formula & symmetry & system & functional & remark & magnetization M [μB per atom] & measured \\
\hline
V3NbS4Se4 & P-6m2 & - & GGA-PBE & - & 0.21 & - \\
Li2OsFeN6 & R-3, No. 148 & - & GGA-PBE & - & 0.01 & - \\
LiMnO2 & Fddd, No. 70 & ε_biax = -0.75% in the (001) plane & RPBE & - & 0.00 & - \\
MnWSn & P6_3/mmc, No. 194 & fixed MnFeSn cell & GGA-PBEsol & - & 0.66 & - \\
FeI2 & P-3m1 & +1% uniaxial strain along [11-20] & rev-vdW-DF2 & - & 0.00 & - \\
MgCo2O3 & Immm, No. 71 & - & r²SCAN & - & 0.00 & - \\
Fe3Rh & Fm-3m, No. 225 & fixed Fe3Al cell & WC & - & 2.09 & unstrained Fe0.75Rh0.25 (alloy): saturation moment per atom = 2.39 μB (0 K) \\
La4PdNiO8 & C2/m, No. 12 & at p = 3 GPa & r²SCAN+rVV10 & not the ground state & 0.14 & - \\
WCrN2 & P3m1, No. 156 & - & GGA-PBE & - & 0.43 & - \\
MnCoPt & I4mm & on the lattice of MnCoNi & LDA & - & 0.00 & - \\
CoAgCu2 & P4/mmm & at 5 GPa & GGA-PBE & - & 0.40 & - \\
Co3NiSiPb & P3m1 & -0.5% uniaxial strain along [0001] & GGA-PBE & - & 0.40 & - \\
Cu2CoSnSe4 & I-42m & +2.4% biaxial strain in the (110) plane & GGA-PBE & - & 0.32 & - \\
Sr2TiRuO6 & P4/mmm & - & LDA & - & 0.06 & - \\
CrCoO3 & R3c, No. 161 & - & vdW-DF-cx & not the ground state & 0.00 & - \\
L12 Ni3Fe & Pm-3m & +3% biaxial strain in the (001) plane, other dimensions held & LDA & - & 1.16 & unstrained Ni3Fe (Pm-3m): saturation moment per atom = 1.183 μB (magnetic induction) \\
GdLuO3 & P3m1, No. 156 & fixed LaLuO3 cell & r²SCAN & - & 1.40 & - \\
FeBr2 & - & nanosheet & LDA & - & 1.33 & - \\
eta-Fe5Si3 & - & ε_biax = -2% in the (0001) plane & RPBE & - & 0.96 & unstrained Fe5Si3 (D8_8 (Mn5Si3 type), P63/mcm): saturation moment per atom = 0.606 μB (0 K) \\
FeCl3 & Pm-3m, No. 221 & at p = 4 GPa & GGA-PBE & - & 0.00 & - \\
Co2Ni2SiGe & P-6m2, No. 187 & - & GGA-PBE & - & 0.12 & - \\
Li2CuTi & P4/mmm & at 16 GPa & GGA-PBEsol & doubtful & 0.08 & - \\
BaMnSn2 & I4/mmm, No. 139 & - & HSE & - & 0.07 & - \\
Fe5ZnO8 & F-43m & +1% uniaxial strain along [111], other dimensions held & GGA-PBEsol & not the ground state & 0.57 & unstrained Zn0.5Fe2.5O4 (alloy, spinel, Fd-3m): saturation moment per atom = 0.829 μB \\
CaFe2Si4O12 & C2, No. 5 & - & HSE03 & not the ground state & 0.53 & - \\
HfVS4 & C2/m, No. 12 & FM ordering & PBE+D3(BJ) & - & 0.17 & - \\
Hf2TiVO8 & Cm, No. 8 & ε_biax = -1% in the (100) plane & GGA-PBEsol & - & 0.08 & - \\
CrOsHgZn & P4mm, No. 99 & at p = 8 GPa & GGA-PBEsol & - & 0.76 & - \\
Fe3Co2Ni & Cmmm, No. 65 & (001) plane strained biaxially by +2%, remaining dimensions unchanged & GGA-PBE & - & 2.09 & - \\
Pt3NiO4 & R-3, No. 148 & - & r²SCAN & - & 0.18 & - \\
Fe2NF & P-4m2 & at 5 GPa & SCAN & - & 0.99 & - \\
MnNbSi2 & P21 & +1.6% uniaxial strain along [010] & GGA-PBE & - & 0.33 & - \\